Within MACE-MPA-0+D3(BJ) (machine-learned potential), SrTiP2O8 [P-3m1] is found to have an elastic stiffness coefficient c44 of 46.25 GPa, a Poisson's ratio (Hill) of 0.336, a v_L (polycrystal) of 5.827 km/s, a v_t (polycrystal) of 2.894 km/s and a Debye characteristic temperature from elastic data of 409.2 K.
Within DFT (PBEsol), BiCuO2 [No. 11] (-1.5% equibiaxial strain in (001)) is found to have a length of lattice vector a of 5.943 Å, a lattice constant b of 3.531 Å, a c lattice constant of 6.612 Å, a density of 8.046 g cm⁻³, a mean NN distance of 1.909 Å and a distance from bismuth to the closest atom in its first coordination shell of 2.189 Å.
Within DFT-LDA, Ca4S3 [R-3m] is found to have a density of states within about 0.2 eV of the Fermi energy of 0.251 states/eV per atom.
Within r2SCAN meta-GGA, CrFe2P4Ru [No. 6] is found to have a largest local spin magnetic moment μ_spin of 1.390 μ_B.
Within OFR2, Cl6InPbSc [No. 149] (+1.5% axial strain in the [0001] direction) is found to have an E(ε) − E(0) of 0.489 meV per atom and a uniaxial stress (+ tensile, − compressive) of 0.161 GPa.
Within HSE06@PBE, CsIO3 (cesium iodate) [No. 160] (-2.4% equibiaxial strain in (0001)) is found to have a calculated minimum vertical band gap of 3.921 eV. When unstrained CsIO3 (R3m) is measured, the band gap is 4.2 eV (powder).
Al4CaGe2Hg [No. 166] was studied in PET-OMat-S (machine-learned potential), where its elastic stiffness coefficient c44 equals 24.20 GPa, its Poisson's ratio (Hill) equals 0.313, its v_L (polycrystal) equals 4.191 km/s, its v_t (polycrystal) equals 2.186 km/s and its Debye characteristic temperature from elastic data equals 261.4 K.
BaS4Zr [No. 15] was studied in HSE06 hybrid DFT, where its calculated band-gap energy equals 2.7 eV.
Within DFT (PBEsol), Au6Pd2Ru [No. 71] (remark: doubtful) is found to have a density of states within about 0.2 eV of the Fermi energy of 0.876 states/eV per atom and a largest local spin magnetic moment μ_spin of 1.545 μ_B.
Within HISS, Pt7Co [Fm-3m] (on the lattice of Ru7Co) is found to have a magnetic moment per atom of 0.6 μB/atom.
Within vdW-DF2, Mg2MnIBr5 [Cm] (spins ferromagnetic) is found to have a largest local spin magnetic moment μ_spin of 4.456 μ_B.
CdCr2O6Sn [No. 146] was studied in r2SCAN meta-GGA (remark: without LO-TO splitting), where its highest Γ-point phonon frequency equals 652 cm^-1.
Within LMBJ, As4CaMg5 [No. 164] ((0001) biaxial strain, ε_∥ = +2%, ε_⊥ = 0) is found to have a harmonic average of the effective mass of holes over crystal directions of 0.294 m₀.
Within evGW@r²SCAN, Ge3SiC4 [P-6m2] (+2% uniaxial strain along [11-20], other dimensions held) is found to have a calculated band-gap energy of 2.1 eV.
O2Sc6SnZr [No. 8] was studied in DFT-LDA, where its calculated band-gap energy equals 0.0 eV.
CuAgC8N6 [Cm] was studied in HSE06+D3(BJ), where its calculated minimum vertical band gap equals 4.241 eV.